DFT results

PBE predicts that NiAu$_{2}$O$_{4}$ in I4$_{1}$/a (biaxial ε$_{∥}$ = +0.5%, (001) plane) has a cell length a of 5.578 Å, a cell parameter along the c axis of 11.08 Å, a ρ of 9.949 g/cm^3, an average distance from each atom to its closest neighbor of 1.937 Å, a d$_{min}$(O–first shell) of 1.885 Å and a longest O bond length in the first coordination shell of 2.079 Å. PBEsol gives TaZn$_{2}$ in Cmmm (under uniaxial strain of -0.8% in the [001] direction) a cell length a of 3.765 Å, a b of 12.12 Å, a cell parameter along the c axis of 3.935 Å, a ρ of 11.53 g/cm^3, an average distance from each atom to its closest neighbor of 2.723 Å and a d$_{min}$(Ta–first shell) of 2.724 Å. r2SCAN gives tetragonal perovskite SrHfO$_{3}$ a cell length a of 5.733 Å, a cell parameter along the c axis of 8.267 Å, a ρ of 7.678 g/cm^3, an average distance from each atom to its closest neighbor of 2.179 Å and a shortest Hf nearest-neighbor distance of 2.067 Å. When SrHfO3 (perovskite) is measured, the density is 7.74 g/cm³ (from unit-cell volume). r2SCAN+D3(BJ) gives NbSnS$_{2}$Se$_{2}$ in Cm a cell length a of 13.51 Å, a b of 3.612 Å, a cell parameter along the c axis of 6.573 Å, a ρ of 5.135 g/cm^3, an average distance from each atom to its closest neighbor of 2.526 Å and a β angle of the conventional unit cell of 119.0 °. PBE+D3(BJ) gives Sn$_{2}$PtS$_{5}$Se in Cm (biaxial ε$_{∥}$ = +3%, (100) plane) a cell length a of 18.73 Å, a b of 3.788 Å, a cell parameter along the c axis of 5.712 Å, a ρ of 5.505 g/cm^3, an average distance from each atom to its closest neighbor of 2.474 Å and a d$_{min}$(S–first shell) of 2.388 Å. PBEsol predicts that TaNbSe5 in I4mm (at 4 GPa) has a cell length a of 6.808 Å, a cell parameter along the c axis of 10.48 Å, a ρ of 4.571 g/cm^3, an average distance from each atom to its closest neighbor of 2.375 Å, a d$_{min}$(Nb–first shell) of 2.312 Å and a longest Nb bond length in the first coordination shell of 2.430 Å. PBEsol predicts that a 2D sheet of W$_{2}$S$_{3}$Se (uniaxially strained in-plane by +0.5%, normal to a shortest lattice vector) has a cell length a of 3.173 Å, a b of 5.523 Å, an average distance from each atom to its closest neighbor of 2.419 Å, a distance between the outermost atomic planes of 3.285 Å, a d$_{min}$(S–first shell) of 2.396 Å and a longest S bond length in the first coordination shell of 2.406 Å. r2SCAN+rVV10 predicts that NiPSe3 in R3 (-1.5% biaxial strain in the (0001) plane) has a cell length a of 6.048 Å, a cell parameter along the c axis of 19.85 Å, a ρ of 5.175 g/cm^3, an average distance from each atom to its closest neighbor of 2.260 Å, a d$_{min}$(Ni–first shell) of 2.534 Å and a longest Ni bond length in the first coordination shell of 2.535 Å. PBEsol gives ScInSi2O7 in C2 a cell length a of 6.563 Å, a b of 8.560 Å, a cell parameter along the c axis of 4.709 Å, a ρ of 4.220 g/cm^3, an average distance from each atom to its closest neighbor of 1.718 Å and a β angle of the conventional unit cell of 102.7 °. PBEsol gives YSc$_{2}$InN$_{4}$ in I$\bar{4}$m2 (under uniaxial strain of -1% in the [001] direction) a cell length a of 4.640 Å, a cell parameter along the c axis of 9.148 Å, a ρ of 5.895 g/cm^3, an average distance from each atom to its closest neighbor of 2.228 Å, a d$_{min}$(In–first shell) of 2.321 Å and a longest In bond length in the first coordination shell of 2.390 Å. r2SCAN gives K$_{3}$TaNb$_{2}$O$_{9}$ in Amm2 (biaxial ε$_{∥}$ = +3%, (100) plane) a cell length a of 3.919 Å, a b of 17.58 Å, a cell parameter along the c axis of 5.877 Å, a ρ of 5.150 g/cm^3, an average distance from each atom to its closest neighbor of 2.065 Å and a d$_{min}$(K–first shell) of 2.735 Å. PBE gives Sc$_{4}$Fe$_{4}$Ge$_{7}$ in Fmmm a cell length a of 5.178 Å, a b of 18.99 Å and a cell parameter along the c axis of 19.02 Å. PBEsol predicts that SnSi$_{3}$O$_{8}$ in Pmmm (biaxial ε$_{∥}$ = -1%, (001) plane) has a cell length a of 2.788 Å, a b of 6.098 Å, a cell parameter along the c axis of 6.230 Å, a ρ of 5.189 g/cm^3, an average distance from each atom to its closest neighbor of 1.792 Å and a d$_{min}$(Si–first shell) of 1.694 Å. PBE gives Mn2NiAuSb2 in R3m (+0.5% biaxial strain in the (0001) plane) a cell length a of 4.375 Å, a cell parameter along the c axis of 21.55 Å, a ρ of 8.491 g/cm^3, an average distance from each atom to its closest neighbor of 2.596 Å, a d$_{min}$(Au–first shell) of 2.724 Å and a longest Au bond length in the first coordination shell of 2.838 Å. PBE predicts that PbGe$_{5}$ in C2/m (under uniaxial strain of +1.5% in the [100] direction) has a cell length a of 16.06 Å, a b of 4.125 Å, a cell parameter along the c axis of 10.14 Å, a ρ of 5.858 g/cm^3, an average distance from each atom to its closest neighbor of 2.546 Å and a d$_{min}$(Ge–first shell) of 2.455 Å. PBEsol predicts that Co$_{3}$PdSi$_{4}$ in R3 has a cell length a of 6.324 Å, a cell parameter along the c axis of 7.874 Å, a ρ of 7.225 g/cm^3, an average distance from each atom to its closest neighbor of 2.331 Å, a d$_{min}$(Co–first shell) of 2.319 Å and a longest Co bond length in the first coordination shell of 2.789 Å. rev-vdW-DF2 gives Ge3Bi2Te6 in R3m (+0.8% biaxial strain in the (0001) plane) a cell length a of 4.312 Å, a cell parameter along the c axis of 63.38 Å, a ρ of 6.841 g/cm^3, an average distance from each atom to its closest neighbor of 2.970 Å, a d$_{min}$(Te–first shell) of 2.850 Å and a longest Te bond length in the first coordination shell of 3.282 Å. In the lab, unstrained Ge3Bi2Te6 (R3m) shows a density of 7.15 g/cm³ (directly measured density). In the lab, unstrained Ge3Bi2Te6 (R3m) shows a = 4.273 Å (powder X-ray diffraction). PBEsol gives ScMn$_{2}$AlAs in I4mm (alternating spin-up and spin-down (001) planes) a cell length a of 3.771 Å, a cell parameter along the c axis of 10.75 Å, a ρ of 5.577 g/cm^3 and an average distance from each atom to its closest neighbor of 2.493 Å. PBEsol gives LuNi$_{4}$P$_{2}$ in P4$_{2}$/mnm a cell length a of 6.941 Å, a cell parameter along the c axis of 3.545 Å, a ρ of 9.173 g/cm^3 and an average distance from each atom to its closest neighbor of 2.329 Å. In the lab, it shows a = 7.047, c = 3.583 Å (powder X-ray diffraction). PBE gives InGaPSb in Pmm2 (biaxial ε$_{∥}$ = +2.4%, (100) plane) a cell length a of 4.196 Å, a b of 4.420 Å, a cell parameter along the c axis of 6.271 Å, a ρ of 4.816 g/cm^3, an average distance from each atom to its closest neighbor of 2.586 Å and a d$_{min}$(Sb–first shell) of 2.705 Å. PBE+U gives K2MnCrF7 in Imma a cell length a of 7.753 Å, a b of 10.92 Å and a cell parameter along the c axis of 8.164 Å. PBEsol gives GaScO$_{3}$ in R3 a cell length a of 5.239 Å, a cell parameter along the c axis of 13.90 Å, a ρ of 4.905 g/cm^3 and an average distance from each atom to its closest neighbor of 1.977 Å. PBE+U gives HgV$_{2}$O$_{4}$ in I4$_{1}$/a a cell length a of 6.367 Å and a cell parameter along the c axis of 8.810 Å. PBE gives Ni$_{2}$GeSi in P2$_{1}$/m (under 4 GPa pressure) a cell length a of 5.256 Å, a b of 3.378 Å, a cell parameter along the c axis of 5.702 Å, a ρ of 7.154 g/cm^3, an average distance from each atom to its closest neighbor of 2.302 Å and a d$_{min}$(Ni–first shell) of 2.275 Å. PBE predicts that TiMoCN in R3m has a cell length a of 3.041 Å, a cell parameter along the c axis of 15.09 Å, a ρ of 6.998 g/cm^3 and an average distance from each atom to its closest neighbor of 2.128 Å. PBE+U predicts that Gd$_{3}$Au$_{3}$Ga$_{8}$ in Immm has a cell length a of 4.365 Å, a b of 9.732 Å and a cell parameter along the c axis of 12.86 Å. PBEsol predicts that ScInN$_{2}$ in Cm has a cell length a of 16.66 Å, a b of 3.243 Å, a cell parameter along the c axis of 5.602 Å, a ρ of 6.556 g/cm^3, an average distance from each atom to its closest neighbor of 2.249 Å and a β angle of the conventional unit cell of 109.4 °. rev-vdW-DF2 gives GeBiSb$_{3}$Te$_{7}$ in P3m1 (biaxial ε$_{∥}$ = -3.6%, (0001) plane) a cell length a of 4.170 Å, a cell parameter along the c axis of 24.69 Å, a ρ of 6.879 g/cm^3, an average distance from each atom to its closest neighbor of 3.006 Å, a d$_{min}$(Ge–first shell) of 2.961 Å and a longest Ge bond length in the first coordination shell of 2.964 Å. PBE predicts that EuPd2Ge2 in P4/nmm (-1.5% biaxial strain in the (110) plane) has a cell length a of 4.381 Å, a cell parameter along the c axis of 10.13 Å, a ρ of 8.719 g/cm^3, an average distance from each atom to its closest neighbor of 2.664 Å, a d$_{min}$(Eu–first shell) of 3.268 Å and a longest Eu bond length in the first coordination shell of 3.407 Å. PBE+D3(BJ) predicts that In$_{9}$Ga$_{3}$Se$_{6}$TeS$_{5}$ in P31m has a cell length a of 6.783 Å, a cell parameter along the c axis of 16.65 Å, a ρ of 5.017 g/cm^3, an average distance from each atom to its closest neighbor of 2.567 Å, a d$_{min}$(Te–first shell) of 2.810 Å and a longest Te bond length in the first coordination shell of 2.810 Å. r2SCAN predicts that HfTiNbN$_{3}$ in P3m1 has a cell length a of 3.106 Å, a cell parameter along the c axis of 7.626 Å, a ρ of 9.415 g/cm^3 and an average distance from each atom to its closest neighbor of 2.175 Å. PBEsol predicts that θ-TaN in P$\bar{6}$m2 (biaxial ε$_{∥}$ = +1%, (0001) plane) has a cell length a of 2.955 Å, a cell parameter along the c axis of 2.863 Å, a ρ of 14.95 g/cm^3, an average distance from each atom to its closest neighbor of 2.227 Å, a d$_{min}$(N–first shell) of 2.227 Å and a longest N bond length in the first coordination shell of 2.227 Å. When unstrained TaN (hexagonal, P-62m) is measured, the density is 14.1 g/cm³ (directly measured, not X-ray density). When unstrained TaN (δ, WC type, P-6m2) is measured, a = 2.925, c = 2.876 Å (N-deficient, TaN0.80-TaN0.90).